Simulation summary

According to PBE0@PBE, ordered Cd0.25Hg0.25Zn0.5S (space group Cm) ((010)-plane biaxial strain: -2.4%) has a calculated minimum direct energy gap of 2.616 eV.

According to GW (G0W0 from PBE), stishovite (SiO2) (space group P42/mnm) has a calculated minimum direct energy gap of 7.762 eV. Measurements on it find an optical gap of 8.75 eV (single crystal, 290 K, optical absorption threshold).

At the HSE06 hybrid DFT level, NaScZn4As4 (space group P2/m) shows a calculated VBM–CBM gap of 0.46 eV.

At the revTPSS level, SrPbTi2O6 (space group P4/mmm) ((001)-plane biaxial strain: -0.75%) (remark: doubtful) shows a direction-averaged hole mass m_h (harmonic mean) of 1.383 mₑ.

At the DFT (PBEsol) level, CdSnO2 (space group P4/mmm) shows a volume of 14.5 A^3/atom.

At the rigid-ion Morse (force field) level, BaSrTi2O6 (space group Amm2) (-0.5% biaxial strain in the (010) plane) (remark: doubtful) shows a volume of 12.4 A^3/atom.

At the DFT (PBE) level, SrFeNO2 (space group P4/mmm) ((001)-plane biaxial strain: -2%) shows a volume of 11.1 A^3/atom.

According to rigid-ion Morse (force field), ordered Ge0.25Si0.75O2 (space group C2/m) (-2.4% (001) biaxial strain, out-of-plane dimension fixed) (remark: without LO-TO splitting) has an ω_max(Γ) of 1083 cm-1.

According to WC, TaC (space group P63/mmc) has an electronic density of states near the Fermi level (within about 0.2 eV) of 0.421 states/eV per atom and an average Fermi velocity of 6.493 10⁵ m/s.

At the MACE-MPA-0 (machine-learned potential) level, La2GaAlO6 (space group P4/mmm) shows a lowest optical phonon frequency at Γ (imaginary shown as negative) of 62.34 cm-1.

According to DFT (PBE), Ca4SnPbO8 (space group P2/m) ((100)-plane biaxial strain: -2%) has a strain energy E_s of 8.620 meV/atom and a direction-averaged in-plane stress σ_ip (positive for tension) of -4.860 GPa.

At the DFT-LDA level, NbReSe2Te2 (space group P3m1) (remark: doubtful) shows a maximum site-projected spin moment of 0.000 Bohr magnetons.

According to DFT (PBE), Sc2Zn3Sb4 (space group P-43m) (P = 1 GPa) has a calculated minimum direct energy gap of 0.926 eV.

At the DFT (PBE) level, YGaO3 (space group P3m1) shows a Debye temperature from elastic constants of 398.7 K.

At the DFT (PBEsol) level, MgNiZn (space group Imma) (ε_[100] = -0.75%, uniaxial) shows a volume of 14.0 A^3/atom.

At the DFT-LDA level, CuInBi (space group I4mm) shows a calculated VBM–CBM gap of 0.00 eV.